First-principles data

[r²SCAN] cubic CuAl (P2_13, #198): volume per atom = 13.3 Å3/atom; vs experiment: CuAl (C2/m): volume = 14.03 Å³/atom (diffraction)
[r²SCAN] monoclinic ZnTi3V2N6 (Pc, #7): volume per atom = 9.7 Å3/atom
[r²SCAN+rVV10] orthorhombic NiIn2Sb3 (Amm2, #38): volume per atom = 28.6 Å3/atom
[r²SCAN] orthorhombic RuOs2O6 (Pbcn, #60): volume per atom = 10.3 Å3/atom
[r²SCAN+rVV10] tetragonal La2Co2S5 (P-4m2, #115): volume per atom = 22.3 Å3/atom
[r²SCAN+rVV10] triclinic Cu2MoTe5 (P-1, #2): volume per atom = 26.5 Å3/atom
[r²SCAN] orthorhombic Sr3Fe2B4C4AsP (Aea2, #41): volume per atom = 14.1 Å3/atom
[r²SCAN] rocksalt ScN (Fm-3m, #225), spin polarization neglected: volume per atom = 11.4 Å3/atom; vs experiment: ScN (Fm-3m): volume = 11.39 Å³/atom (diffraction)
[r²SCAN] WMn4Fe (Cmmm): volume per atom = 13.6 Å3/atom
[r²SCAN] K4(S2)(CO3) (P-6m2): volume per atom = 22.6 Å3/atom
[SCAN] monoclinic CsAlSe2 (C2/c, #15): volume per atom = 34.4 Å3/atom
[r²SCAN+rVV10] GdBi3O6 (Pnna): volume per atom = 16.7 Å3/atom
[HSEsol] Ag2CdSnTe2Se2 (Fmm2): volume per atom = 29.8 Å3/atom
[r²SCAN+U] Zn2CoF6 (P42/mnm): volume per atom = 11.6 Å3/atom
[r²SCAN] MgSc2O4 (Fd-3m), no spin: volume per atom = 11.9 Å3/atom
[r²SCAN] trigonal Mn2FeNi9 (P-3m1, #164): volume per atom = 11.1 Å3/atom